formula & symmetry & case & theory & remark & result & expt. \\
\hline
NaBiS2 & R-3m & at 4.5 GPa & PET-OMat-S+D3(BJ) (machine-learned potential) & - & cell volume per atom 21.4 Å3/atom & - \\
monoclinic Sn$_{2}$Ge$_{2}$SeTe$_{3}$ & Cm, no. 8 & uniaxial strain ∥ [001]: -0.8% & r2SCAN meta-GGA & doubtful & m$_{h}$* (harmonic average over directions) 0.124 m_0 & - \\
fcc Ni & - & - & DFT (PBE) & - & total magnetic moment per atom 0.60 μ_B/atom & saturation moment per atom = 0.6155 μB \\
tetragonal MgZnO$_{2}$ & I4$_{1}$/amd, no. 141 & - & DFT (PBEsol) & without LO-TO splitting & ω$_{max}$(Γ) 493 cm^-1 & - \\
hexagonal ZrSiC$_{2}$ & P6$_{3}$mc, no. 186 & - & PET-OMAD-S (machine-learned potential) & without LO-TO splitting & ω$_{max}$(Γ) 781 cm^-1 & - \\
InGa3N4 & Pm & - & DFT (PBE) & - & wavenumber of the lowest-lying optical phonon at the Brillouin zone centre (negative if imaginary) 103.0 cm^-1 & - \\
monoclinic MgCdZn$_{4}$O$_{6}$ & P2/m, no. 10 & -1.6% equibiaxial strain in (001) & r2SCAN meta-GGA & - & average electron effective mass 0.22 m_0 & - \\
trigonal CoNi$_{3}$Si$_{2}$ & P-3m1, no. 164 & - & DFT (PBEsol) & - & density of states N(E) averaged over approximately E$_{F}$ ± 0.2 eV 0.562 states/eV per atom & - \\
hexagonal PtTe & P6$_{3}$/mmc, no. 194 & - & PET-OMAD-S (machine-learned potential) & doubtful: it includes the strain energy of another functional's geometry & energy per atom referenced to the R-3m structure 123.3 meV per atom & - \\
cubic AgI & F-43m, no. 216 & - & PET-OMAD-S (machine-learned potential) & - & cell volume per atom 33.8 Å3/atom & volume = 34.31 Å³/atom (diffraction) \\
monoclinic In$_{6}$Se$_{7}$ & P2$_{1}$/m, no. 11 & - & SevenNet-0 (machine-learned potential) & - & ΔE$_{f}$ -0.49 eV atom⁻¹ & - \\
cubic TiSi$_{2}$ & Fm-3m, no. 225 & - & DFT (PBEsol) & - & total magnetic moment per atom 0.11 μ_B/atom & - \\
KO4Br & I41/a & - & PW91 & - & computed band-gap energy 2.58 eV & - \\
TaNb2C3 & Immm & - & DFT (PBEsol) & - & crystal density 10.14 g/cm³; mean nearest-neighbour (NN) spacing 2.216 Å; unit-cell edge length a 3.145 Å; b-axis lattice constant 4.446 Å; lattice parameter c 9.438 Å; mean distance d$_{avg}$ of the 6 nearest atoms from the C site 2.224 Å & - \\
monoclinic ZrWO$_{5}$ & Pm, no. 6 & +2% equibiaxial strain in (001) & PET-MAD-S 1.6 (machine-learned potential) & - & energy relative to the unstrained structure 8.880 meV per atom; average of the two in-plane principal stresses (tension taken as positive) 5.119 GPa & - \\
trigonal InAl$_{2}$As$_{2}$P & P3m1, no. 156 & - & HSE03 & - & computed lowest direct band-gap energy E$_{dir}$ 1.469 eV & - \\